DFT results

The (110) surface of TiNb2C2 (space group C2/c) (8.9 Å film) was studied in HSE, where its work function equals 3.50 eV.
the (11-20) rhombohedral Zr2Nb2C3 surface (space group R-3m, no. 166) (6.4 Å thick film) was studied in HSE, where its work function equals 3.20 eV.
Within TM, a two-dimensional crystal of monoclinic SbSe (space group C2/m, no. 12) (2-layer-thick film) (remark: doubtful) is found to have a work function of 4.68 eV.
the (0 1 0) monoclinic ZrTiMo2C4 surface (space group C2/m, no. 12) (7.7 Å thick film) was studied in GGA-PBEsol, where its work function equals 3.84 eV.
the (1 0 1) tetragonal Ti5InBi2 surface (space group I4/mcm, no. 140) (12.0 Å thick film) was studied in DFT-LDA, where its work function equals 4.15 eV.
Within HSEsol, the (0 0 1) monoclinic La2PdNiCu surface (space group P21/m, no. 11) (14.0 Å thick film) is found to have a work function of 3.29 eV.
Within r2SCAN+SOC, the (11-20) hexagonal Ta2BP surface (space group P63/mmc, no. 194) (6.6 Å thick film) is found to have a work function of 4.44 eV.
the (1 1 0) tetragonal HfTiMoNi surface (space group P4mm, no. 99) (9.0 Å thick film) was studied in HSE, where its work function equals 4.05 eV.
The (100) surface of Zr2TaGe2 (space group P4/mbm) (3.5 Å film) was studied in MS-PBEl, where its work function equals 3.83 eV.
The (110) surface of TiMn2Sb (space group Fm-3m) (4.2 Å film) was studied in vdW-DF2 (remark: doubtful), where its work function equals 3.80 eV.
Within r²SCAN, a (100) film of HfAgZn (about 8 Å thick (on the ordered crystal's own axes), with Au for the outermost Ag) is found to have a work function of 3.99 eV.
The (110) surface of TiPt2CuAl2 (space group P2/m) (7.5 Å film) was studied in HSE, where its work function equals 4.16 eV.
Within vdW-DF3-opt1, the (1 0 0) orthorhombic Cu2SiTe3 surface (space group Imm2, no. 44) (8.4 Å thick film) is found to have a work function of 4.92 eV.
Within HSE, the (10-10) surface of Zr2Ge (space group P-62m) (12.8 Å film) is found to have a work function of 3.60 eV.
the (1 1 0) tetragonal In3Te surface (space group P4/mmm, no. 123) (13.9 Å thick film) was studied in BLYP, where its work function equals 3.74 eV.
Within HSE, the (1 1 0) cubic MgAgBi surface (space group F-43m, no. 216) (21.1 Å thick film) is found to have a work function of 4.14 eV.
Within HSE, the (0 1 0) monoclinic PtPdTeSe3 surface (space group Pc, no. 7) (18.0 Å thick film) is found to have a work function of 4.77 eV.
The (101) surface of MgZr4Cu (space group P4/mmm) (12.1 Å film) was studied in r²SCAN, where its work function equals 3.25 eV.
the (1 1 0) cubic BaB6 surface (space group Pm-3m, no. 221) (12.0 Å thick film) was studied in vdW-DF3-opt1, where its work function equals 4.81 eV. Experimentally, BaB6 (Pm-3m) has a work function of 3.45 eV (Richardson work function, thermionic emission).
Within optB88-vdW, the (0 0 1) facet of linzhiite (FeSi2) (15.3 Å thick film) is found to have a work function of 5.76 eV. In experiments on FeSi2 (Cmce), the work function is 4.7 eV (film, ultraviolet photoelectron spectroscopy).
the (11-20) rhombohedral Ti2NbMoC4 surface (space group R-3m, no. 166) (7.7 Å thick film) was studied in DFT-LDA, where its work function equals 3.92 eV.
the (1 0 0) tetragonal Ru3RhAl4 surface (space group I4/mmm, no. 139) (4.2 Å thick film) was studied in r2SCAN+D3(BJ), where its work function equals 4.75 eV.
Within GGA-PBEsol, a (100) slab of HfO2 (thickness ≈ 7 Å, S substituted for the outermost O) is found to have a work function of 4.20 eV.
Within r²SCAN, the (0 1 0) orthorhombic Ge5Si3C2 surface (space group Imm2, no. 44) (7.3 Å thick film) is found to have a work function of 4.75 eV.